Calculated properties

| Compound | Space group | System | Method | Remark | Result | observed |
|---|---|---|---|---|---|---|
| Sr<sub>2</sub>NbTiO<sub>6</sub> | P4/mmm, tetragonal | - | SevenNet-l3i5 (machine-learned potential) | - | volume per atom 13.0 Å³ per atom | - |
| MnP-type CoAs | - | +1.5% biaxial strain in the (001) plane | PW91 | - | density of states within about 0.2 eV of the Fermi energy 0.629 states/eV per atom; DOS spin polarization near E<sub>F</sub> 7.46 %; largest local spin magnetic moment μ<sub>spin</sub> 0.204 μ_B | - |
| Al<sub>2</sub>SeS | P-6m2, hexagonal | - | PBE+D3(BJ) | - | volume per atom 23.0 Å³ per atom | - |
| LiAg<sub>3</sub> | P6<sub>3</sub>/mmc, hexagonal | - | revPBE | doubtful | density of states within about 0.2 eV of the Fermi energy 0.305 states/eV per atom | - |
| Sc2AlN3 | Immm | -0.5% biaxial strain in the (001) plane | GGA-PBEsol | - | hole effective mass (harmonic mean over directions) 0.390 mₑ; ΔE vs. the undeformed cell 0.814 meV/atom; mean in-plane stress (negative in compression) -2.580 GPa | - |
| TiWGe2 | Pmm2 | - | r2SCAN meta-GGA | - | density of states within about 0.2 eV of the Fermi energy 0.384 states/eV per atom; average band velocity magnitude at E<sub>F</sub> 6.198 10⁵ m/s | - |
| PbCaHf<sub>2</sub>O<sub>6</sub> | P4/mmm, tetragonal | - | r2SCAN meta-GGA | - | electron band mass 0.63 mₑ | - |
| Sr<sub>2</sub>TiSnO<sub>6</sub> | P4/mbm, tetragonal | - | GGA-PBEsol | - | mass density 5.831 g/cm^3; average distance from each atom to its closest neighbor 2.101 Å; a-axis lattice constant 5.576 Å; lattice parameter c 8.021 Å | - |
| SnSi3 | P3m1 | +1.2% uniaxial strain along [1-100] | GFN1-xTB (tight binding) | - | frequency of the lowest Γ-point optical mode (negative values denote imaginary frequencies) 54.05 1/cm | - |
| Al<sub>3</sub>Cu<sub>5</sub> | P2/m, monoclinic | - | GGA-PBE | - | mass density 6.420 g/cm^3; average distance from each atom to its closest neighbor 2.567 Å; a-axis lattice constant 3.859 Å; unit-cell edge length b 3.452 Å; lattice parameter c 7.742 Å; β (conventional cell) 90.29 deg | - |
| CaHgGeSb<sub>2</sub> | P-6m2, hexagonal | -1.6% biaxial strain in the (0001) plane | PET-OMAD-S (machine-learned potential) | doubtful: it relaxed to a cell whose proportions differ from the given one's by over 8% | ΔE vs. the undeformed cell 3.825 meV/atom; mean in-plane stress (negative in compression) -0.884 GPa | - |
| Li<sub>2</sub>MnF<sub>6</sub> | P-31c, trigonal | +4.5% uniaxial strain along [0001] | GGA-PBE | - | total magnetic moment per atom 0.33 μB/atom | - |
| IrCu<sub>2</sub>Al<sub>3</sub> | Cmmm, orthorhombic | +2.4% biaxial strain in the (001) plane | DFT-LDA | - | volume per atom 13.0 Å³ per atom | - |
| Pd3P | I-4 | - | GGA-PBE | - | density of states within about 0.4 eV of the Fermi energy 0.408 states/eV per atom | - |
| PtNiAl2 | P21 | +1.6% biaxial strain in the (010) plane, other dimensions held | GGA-PBEsol | - | ΔE vs. the undeformed cell 8.371 meV/atom; mean in-plane stress (negative in compression) 6.135 GPa | - |
| CrFeN<sub>2</sub> | P-4m2, tetragonal | - | PET-OMat-S (machine-learned potential) | - | Voigt–Reuss–Hill shear modulus 44.29 GPa; Young's modulus E in the Hill approximation 123.7 GPa; elastic constant C<sub>11</sub> 269.7 GPa; elastic constant C<sub>12</sub> 159.5 GPa; elastic constant C<sub>13</sub> 174.4 GPa; elastic constant C<sub>33</sub> 230.5 GPa | - |
| SnPtSe4 | P-3m1 | on the lattice of SnPtS4 | PBE+D3(BJ) | - | theoretical bandgap energy 0.00 eV | - |
| LiRhAl<sub>2</sub> | Fm-3m, cubic | on the lattice of LiRhGa2 | revPBE | - | theoretical bandgap energy 0.00 eV | - |
| SnPbSi2Ge4 | Fmm2 | -4.5% biaxial strain in the (001) plane | GGA-PBEsol | - | volume per atom 24.1 Å³ per atom | - |
| GeZr2O6 | C222 | - | rigid-ion Morse (force field) | - | K<sub>0</sub> 86 GPa | - |
| hexagonal close-packed Tc | - | - | GGA-PBEsol | - | mass density 11.63 g/cm^3; average distance from each atom to its closest neighbor 2.686 Å; a-axis lattice constant 2.723 Å; lattice parameter c 4.357 Å; mean distance between the technetium site and the 12 closest atoms 2.704 Å | density = 11.5 g/cm³ (hex), a = 2.741, c = 4.397 Å (hcp) |
| NaTaSe<sub>3</sub> | R3c, rhombohedral | - | DFT-LDA | - | theoretical lowest direct bandgap 0.639 eV | - |
| PbMgSe<sub>2</sub> | P3m1, trigonal | - | HSE06@PBE | - | theoretical bandgap energy 1.61 eV | - |
| Ge2ScGaS5 | P3m1 | at 8 GPa | DFT-LDA | - | theoretical bandgap energy 0.00 eV | - |
| In<sub>3</sub>Ga<sub>5</sub>N<sub>8</sub> | Pm, monoclinic | +0.5% biaxial strain in the (001) plane | HSE06@PBE | - | theoretical lowest direct bandgap 1.871 eV | - |
| WMoTe<sub>4</sub> | P2<sub>1</sub>/m, monoclinic | -0.8% biaxial strain in the (001) plane | PBE+D3(BJ) | - | theoretical bandgap energy 0.00 eV | - |
| orthorhombic AgCuAs2S2 | #31 | -1.5% uniaxial strain along [100], other dimensions held | PBE+D3(BJ) | - | density of states within about 0.4 eV of the Fermi energy 0.079 states/eV per atom | - |
| TaVO<sub>5</sub> | P2<sub>1</sub>/m, monoclinic | +3% biaxial strain in the (010) plane, other dimensions held | r2SCAN meta-GGA | - | theoretical lowest direct bandgap 1.995 eV | - |
| Hf<sub>3</sub>SnO<sub>8</sub> | Pmm2, orthorhombic | +1% uniaxial strain along [100] | GGA-PBEsol | - | electron band mass 0.43 mₑ | - |
| wurtzite InN | - | - | r2SCAN meta-GGA | - | elastic constant C<sub>44</sub> 50.64 GPa; ν (Hill average) 0.322; estimated Vickers hardness (empirical correlation) 8.520 GPa; longitudinal wave speed c<sub>L</sub> in a polycrystal 5.602 km s⁻¹; polycrystalline shear wave velocity 2.868 km s⁻¹; Debye characteristic temperature from elastic data 382.9 K | Knoop hardness = 1140 kgf/mm² (wurtzite), Debye temperature = 660 K (calorimetric, fit over narrow temperature range, heat capacity Debye fit); InN (P63mc): C44 = 55 GPa (film, grazing-incidence inelastic x-ray scattering) |
| TiSiO<sub>4</sub> | Cmmm, orthorhombic | +3% biaxial strain in the (001) plane | rigid-ion Morse (force field) | - | volume per atom 9.7 Å³ per atom | - |
| cubic BaZrO<sub>3</sub> | Pm-3m, cubic | +1.2% biaxial strain in the (110) plane | PBE0@PBE | - | theoretical bandgap energy 5.55 eV | unstrained BaZrO3 (cubic perovskite, Pm-3m): band gap = 4.8 eV (powder, UV-visible spectroscopy) |